DFT results

r²SCAN gives trigonal PtSe2 (space group P-3m1) a magnetization M of 0.0 μB per atom.
r²SCAN gives orthorhombic TlAuNa2 (space group Pnma) (spin-unpolarized) a theoretical energy gap of 0.0 eV.
r²SCAN predicts that LaPdIn (space group P-62m) has a magnetization M of 0.0 μB per atom.
HSE gives rhombohedral BaSiB2O6 (space group R-3) a theoretical energy gap of 6.7 eV.
r²SCAN predicts that NaIn2AlF6 (space group Fm-3m) has a theoretical density of 4.57 g cm⁻³, an energy relative to the most stable decomposition products of 47 meV/atom and an atomisation energy per atom of 4.34 eV/atom.
GGA-PBE predicts that orthorhombic FeO2H (space group Pna2_1) has a theoretical density of 2.70 g cm⁻³, an energy relative to the most stable decomposition products of 71 meV/atom and an atomisation energy per atom of 4.48 eV/atom. In the lab, FeO2H (goethite, Pnma) shows a density of 4.37 g/cm³ (from specific gravity).
r2SCAN+rVV10 predicts that tetragonal CdHgSe2 (space group I-42d) has a magnetization M of 0.0 μB per atom.
PBE+U predicts that monoclinic Mn2MgLiO4 (space group C2/c) has a volume of 10 Å3/atom.
r²SCAN gives tetragonal MnH2 (space group P4_2/mnm) a theoretical density of 4.25 g cm⁻³, an energy relative to the most stable decomposition products of 44 meV/atom, an atomisation energy per atom of 2.63 eV/atom and an electronic DOS g(EF) of 0.36 per eV per atom.
r²SCAN predicts that orthorhombic RhThLu (space group Pnma) has a magnetization M of 0.0 μB per atom.
r2SCAN+D4 gives telluronevskite (Bi3TeSe2) (space group P-3m1) a magnetization M of 0.0 μB per atom.
r2SCAN+rVV10 gives hexagonal Tc2W2NaK3O12 (space group P6_3/mmc) a volume of 12 Å3/atom.
HSE gives Ba2Fe2O5 (space group C2) a theoretical direct gap Eg^dir of 4.18 eV.
GGA-PBE gives trigonal Bi2Mg2Ba (space group P-3m1) an E_f of -0.6 eV/atom.
r²SCAN gives cubic SnBaNa2 (space group Fm-3m) an E_f of -0.4 eV/atom.
evGW0 predicts that celestine (SrSO4) (space group Pnma) has a theoretical energy gap of 10.0 eV.
r²SCAN gives triclinic LiV3B2O12C2 (space group P-1) a largest atomic magnetic moment of 1.61 μ_B, a spontaneous magnetization of 0.39 T and a magnetic energy difference ΔE = E_other − EFM (lowest-energy other order) of 5 meV per magnetic atom.
r2SCAN+U gives monoclinic CrSO4 (space group C2/c) a magnetization M of 0.0 μB per atom.
r²SCAN gives cubic TlCa2Na (space group Fm-3m) a theoretical density of 4.21 g cm⁻³, an energy relative to the most stable decomposition products of 27 meV/atom, an atomisation energy per atom of 2.14 eV/atom and an electronic DOS g(EF) of 0.38 per eV per atom.
HSE predicts that cubic TaTl3S4 (space group I-43m) has a theoretical energy gap of 3.3 eV. Experimentally, it has an optical gap of 2.6 eV (optical transmittance edge).
r²SCAN predicts that inverse spinel Mg2TiO4 (space group Imma) has a volume of 11 Å3/atom.
HSE gives rhombohedral Al5Ga3O12 (space group R3) a theoretical direct gap Eg^dir of 6.54 eV.
r2SCAN+U gives CuMnO2 (space group C2/m) a largest atomic magnetic moment of 3.39 μ_B, a spontaneous magnetization of 0.00 T and a magnetic energy difference ΔE = E_other − EFM (lowest-energy other order) of -26 meV per magnetic atom. In the lab, CuMnO2 (C2/m) shows an ordered moment of 3.03 μB (for Mn, roughly, at 4 K, by neutron diffraction, on a powder).
r²SCAN predicts that orthorhombic CoThSi2 (space group Cmcm) has a compression modulus of 148 GPa.
r2SCAN+U predicts that Cs2FeVF6 (space group Fm-3m) has an E_f of -2.9 eV/atom.
r²SCAN predicts that K4Mn3H2S6 (space group C2) has a volume of 22 Å3/atom.
r2SCAN+U predicts that hexagonal KMnCO3F (space group P-6c2) has a stabilisation energy of the lowest-energy order found (collinear or non-collinear) with respect to the candidate's own magnetic order of 0.0 meV per magnetic atom, an energy lowering due to spin noncollinearity with the structure frozen of 0.0 meV per magnetic atom, an energy gain of noncollinear order over the lowest collinear state of 0.0 meV per magnetic atom, an energy gain of noncoplanar order over the lowest coplanar or collinear state of 0.0 meV per magnetic atom, an energy of the FM state above the lowest magnetic order (collinear or noncollinear) of 14 meV per magnetic atom and a magnetization allowing for noncollinear spins of 0.00 T.
r2SCAN+rVV10 predicts that rhombohedral AlPO4 (space group R-3) has a volume of 15 Å3/atom. In experiments on AlPO4 (P3221), the volume is 12.88 Å³/atom (298 K, diffraction).
r2SCAN+rVV10 gives monoclinic GdPbCsS4 (space group P2_1) an E_f of -1.3 eV/atom.
r2SCAN+rVV10 gives tetragonal RhMg2H5 (space group I4mm) an E_f of -0.4 eV/atom.
r²SCAN predicts that tetragonal Be2Ti5B4 (space group P-4m2) has a compression modulus of 172 GPa.
r2SCAN+U predicts that K4Ni3F12 (space group I4/mmm) has an E_f of -2.5 eV/atom.